DFT results

formula, symmetry, case, experiment, functional, remark, result
LaY2ScO6, P3m1, -, -, LAK, doubtful: it includes the strain energy of another functional's geometry, heat of formation -3.76 eV atom⁻¹
BaSnZr2O6, Pmm2, "-3.6% biaxial strain in the (010) plane, other dimensions held", -, DFT (PBE), -, electron effective mass m* 0.81 m_0
PbNb2O6, R3, +0.5% biaxial strain in the (0001) plane, -, DFT (PBEsol), doubtful, electron effective mass m* 3.97 m_0
TaO2H, P4/mmm, -, -, DFT (r2SCAN), -, calculated minimum vertical band gap 1.554 eV
SnGeSeTe, Pm, shear strain of +1.8% between the [100] and [010] directions, -, DFT-LDA, -, elastic strain energy 1.191 meV atom⁻¹; shear component of the stress tensor 0.827 GPa
ordered Ga0.25Al0.75N, R-3m, biaxially strained by +0.75% in the (11-20) plane, -, DFT (PBE), -, c lattice constant 28.79 Å; calculated density 4.838 g cm⁻³; mean NN distance 2.057 Å; minimum first-shell coordination distance d_min of Al 2.043 Å; largest Al–ligand distance in the first coordination shell 2.068 Å; out-of-plane strain ε_⊥ for the (11-20) orientation -0.222 %
tetrairon mononitride (Fe4N), Pm-3m, -, -, DFT-LDA, -, Poisson's ratio (Hill) 0.307; polycrystalline longitudinal sound velocity 7.336 km/s; v_t (polycrystal) 3.869 km/s; θ_D from elastic constants 604.1 K
zinc-blende CdSe, F-43m, -, "zone-centre TO phonon = 169 cm⁻¹ (zincblende, 300 K)", AM05, without LO-TO splitting, highest-frequency Γ mode without LO–TO splitting 172 cm^-1
Sc5RuN6, P-3m1, -, -, DFT (r2SCAN), -, D(E) averaged from about 0.4 eV below to about 0.4 eV above E_F 0.262 states/eV per atom
GeSc2Te4, -, "freestanding sheet, uniaxial Δa/a_0 = +2.4% at fixed transverse dimensions, with a the shortest lattice vector", -, hybrid DFT (HSE06), -, E_vac − E_VBM 5.60 eV
1T-hafnium(IV) selenide, -, biaxially strained by -1.5% in the (0001) plane, "unstrained HfSe2 (1T octahedral layered, P-3m1): band gap = 1.13 eV", HSEsol, -, calculated E_gap 0.62 eV
InGa2Al2As5, Cm, biaxially strained by -1% in the (001) plane, -, DFT (r2SCAN), -, electron effective mass m* 0.09 m_0
ordered Zr0.25Hf0.75O2, P2/m, -, -, DFT (PBE), -, volume per atom 12.9 Å^3/atom
MnP-type nickel monosilicide, Pnma, biaxially strained by -3% in the (010) plane, -, MACE-MPA-0 (machine-learned potential), -, elastic strain energy 7.776 meV atom⁻¹; half-trace of the in-plane stress tensor (compression negative) -3.213 GPa
ordered W0.25Mo0.75N, P2/m, -, -, PET-OMat-S (machine-learned potential), -, lowest optical phonon frequency at Γ (imaginary shown as negative) -95.38 cm^-1
Li2NbSe2, P-4m2, keeping the Li2CrSe2 lattice, -, WC, without LO-TO splitting, highest-frequency Γ mode without LO–TO splitting 403 cm^-1